Simulation summary

| Compound | Space group | Case | Functional | Remark | Calculated Eg [eV] | measured |
|---|---|---|---|---|---|---|
| hexagonal Co3GeNb2 | P6_3/mmc, No. 194 | - | WC | - | 0.00 | - |
| monoclinic AgC4CuN6 | C2/m, No. 12 | (1,1) superlattice | M11 | - | 8.89 | - |
| monoclinic Ge2O8TiZr | P2/c, No. 13 | (2,2) superlattice | r²SCAN | - | 3.29 | - |
| TaPd2Ni | I4/mmm | - | WC | - | 0.00 | - |
| rhombohedral CoFeNi3 | R3m, No. 160 | - | PBEsol+DMFT | - | 0.00 | - |
| monoclinic S4TiZr | P2/m, No. 10 | - | TM | - | 0.35 | - |
| RuPtCoNi2Al3 | R3m | 1 + 1 superlattice | HISS | - | 0.00 | - |
| rhombohedral AgCo6IrNb2Ta2 | R3m, No. 160 | (1,1) superlattice | PBEsol+DMFT | - | 0.00 | - |
| orthorhombic SSeSn | I2_12_12_1, No. 24 | (1,1) superlattice | HSE | - | 2.71 | SSeSn (alloy, P-3m1): band gap = 1.59 eV (nanostructure, diffuse reflectance) |
| CdCN2 | R-3m | - | HSE | - | 3.65 | - |
| SiGeO4 | P21 | 4 + 4 superlattice | HSE | - | 5.88 | - |
| orthorhombic As2CdHgP2 | C222, No. 21 | (2,2) superlattice | HSE | - | 0.45 | - |
| tetragonal Al2Bi2Sn | I4/mmm, No. 139 | - | HSE | - | 0.00 | - |
| monoclinic Hg4SSe4TeZn2 | Cm, No. 8 | (2,2) superlattice | r2SCANh | - | 0.51 | - |
| orthorhombic Fe3Pt | Pmmn, No. 59 | - | GGA-PBEsol | doubtful | 0.00 | - |
| monoclinic AsMgPSn | Cc, No. 9 | - | HSEsol | - | 1.59 | - |
| epsilon-Cu3Sn | Pmmn | - | BEEF-vdW | - | 0.00 | Cu3Sn (phase not stated): band gap = 0 eV (a metal, no gap) |
| orthorhombic IrNbSi | Pnma, No. 62 | - | PBEsol+DMFT | - | 0.00 | - |
| orthorhombic silver aluminium selenide | Pmn2_1, No. 31 | - | GGA-PBEsol | - | 0.00 | AgAlSe2 (chalcopyrite, I-42d): band gap = 2.55 eV |
| CaCuSb | F-43m | - | HSE | - | 0.30 | - |
| tetragonal CoHfInPd | P4/nmm, No. 129 | - | PBEsol+DMFT | - | 0.00 | - |
| AsCo2Te2 | - | 2D sheet, bilayer, one layer rotated by 180°, Te directly above Te | HISS+SOC | - | 0.00 | - |
| RhPtAg | P2/m | 1 + 1 superlattice | BLYP | - | 0.00 | - |
| tetragonal SiTi2 | P4/nmm, No. 129 | - | rSCAN | - | 0.00 | - |